First-principles data

orthorhombic iron disilicide
functional: vdW-DF3-opt2
longitudinal wave velocity v_l: 8.43 km/s
transverse elastic wave velocity: 5.08 km/s
Θ_D: 723 K
expt.: Debye temperature = 613 K (calorimetric)

TaCl3 (tantalum trichloride) (#12)
functional: GGA-PBEsol
atomic volume: 24 Å^3/atom
expt.: TaCl3 (Fd-3m): volume = 41.17 Å³/atom (diffraction)

FeGe(OH)6 (P1)
functional: PBE+U
remark: in the model cell's axes, which needn't be the real crystal's
C11: 142 GPa
C12: 34.4 GPa
C13: 36.6 GPa
C33: 154 GPa
C44: 36.1 GPa
C66: 39.5 GPa

HoPO4 (holmium orthophosphate) (#141)
functional: LDA
lattice parameter a: 6.776 Å
lattice parameter c: 5.930 Å
expt.: a = 6.877, c = 6.018 Å (xenotime, single crystal, single-crystal X-ray diffraction)